First-principles data

Heusler TaRu2Al (Fm-3m); PET-OMat-S (machine-learned potential); lowest optical phonon at the zone centre (negative if imaginary) 168.5 cm⁻¹
tetragonal SrFe$_{2}$SnO$_{6}$ (P4/mmm, No. 123); r2SCAN+rVV10; theoretical band gap 0.00 eV
wurtzite CdTe; DFT-PBEsol; theoretical band gap 0.71 eV; vs expt.: CdTe (P63mc): band gap = 1.47 eV (film, UV-Vis absorption)
monoclinic Pb$_{3}$Sn$_{2}$S$_{5}$ (C2/m, No. 12), sheared by +2.25% between the [100] and [010] axes; DFT (LDA); theoretical band gap 0.00 eV
tetragonal GeP$_{2}$Te$_{4}$ (I$\bar{4}$m2, No. 119); PET-OMat-S (machine-learned potential); volume 26.6 Å³/atom
Cd6HgSeTe6 (Cm); DFT-PBEsol (remark: doubtful: it includes the strain energy of another functional's geometry); energy of formation -0.35 eV/atom
orthorhombic ReNiP (Pnma, No. 62); DFT (LDA); density of states within about 0.4 eV of the Fermi level 0.543 states/eV per atom
B-Nb$_{2}$O$_{5}$ (C2/c, No. 15), uniaxial [010] strain of -1.6%; DFT-PBEsol; volume 11.9 Å³/atom; vs expt.: unstrained Nb2O5 (C2/c): volume = 11.91 Å³/atom (diffraction)